When ZnO (P63mc) is measured, the band gap is 3.2 eV (wurtzite). According to HSE06@PBE, zinc monoxide (ZnO) has a calculated smallest direct gap of 2.566 eV. As measured, bulk InS (orthorhombic, Pnnm) has a smallest direct gap of 2.58 eV (single crystal, 10 K, optical absorption). According to HSE06@PBE, a 2D sheet of indium(II) sulfide (InS) [R3m] (number of layers: 2) has a calculated smallest direct gap of 2.097 eV. According to DFT (r2SCAN), the (10$\bar{1}$0) facet of magnesium monosulfide (MgS) [P6$_3$mc] (d$_{slab}$ = 3.5 Å) has a calculated smallest direct gap of 4.221 eV. At the r²SCAN+D3(BJ) level, a 2D sheet of ordered ZrS$_{0.5}$Se$_{1.5}$ [Cm] (number of layers: 3) shows a calculated smallest direct gap of 0.831 eV. In the lab, In0.5Al0.5N (alloy, wurtzite, P63mc) shows an optical gap of 2.56 eV (film, sputtered on sapphire, degenerate n-type 10^20-10^21 cm-3, Burstein-Moss shifted). At the hybrid DFT (HSE06) level, the (110) facet of ordered In$_{0.5}$Al$_{0.5}$N [I$\bar{4}$2d] (d$_{slab}$ = 8.2 Å) shows a calculated smallest direct gap of 2.225 eV. At the HSE06@PBE level, the (11-20) surface of Al2AsSb [P3m1] (10.4 Å film) shows a calculated smallest direct gap of 1.865 eV. At the BLYP+D3 level, the (11-20) surface of GeSiC2 [R3m] (7.9 Å film, hydrogen-capped) shows a calculated smallest direct gap of 2.607 eV. At the HSE06@PBE level, the (11$\bar{2}$0) facet of alpha-lithium metaaluminate [R$\bar{3}$m] (d$_{slab}$ = 8.5 Å) shows a calculated smallest direct gap of 5.176 eV. Measurements on bulk ZnSe (wurtzite, P63mc) find a band gap of 2.8 eV (0 K, direct). At the HSE06@PBE level, the (10-10) surface of wurtzite ZnSe [P63mc] (3.5 Å film) shows a calculated smallest direct gap of 3.297 eV. At the PBE+D3(BJ) level, a 2D sheet of ordered W$_{0.5}$Mo$_{0.5}$Te$_2$ [C2/m] (number of layers: 3) shows a calculated smallest direct gap of 0.888 eV. According to PBE0@PBE, the (100) facet of InGa$_2$As$_3$ [Imm2] (d$_{slab}$ = 8.1 Å) has a calculated smallest direct gap of 2.459 eV. Experimentally, bulk KCl (rock-salt, Fm-3m) has a band gap of 8.5 eV (approximate). At the PBE0@PBE level, the (110) facet of CsCl-type muriate of potash (d$_{slab}$ = 13.2 Å) shows a calculated smallest direct gap of 6.270 eV. At the DFT (r2SCAN) level, the (010) facet of Cd$_2$ZnSeTe$_2$ [Imm2] (d$_{slab}$ = 4.4 Å) shows a calculated smallest direct gap of 1.884 eV. At the DFT (r2SCAN) level, the (010) facet of příbramite (copper antimony diselenide) (d$_{slab}$ = 6.1 Å) shows a calculated smallest direct gap of 1.005 eV. According to DFT (LDA), a 2D sheet of MoSTe [P$\bar{3}$m1] (number of layers: 4) (remark: doubtful: the gap is so narrow that the bands may be crossed or inverted) has a calculated smallest direct gap of 1.352 eV. According to DFT (LDA), a 2D sheet of ordered InTe$_{0.5}$Se$_{0.5}$ [P3m1] (number of layers: 2) has a calculated smallest direct gap of 0.740 eV.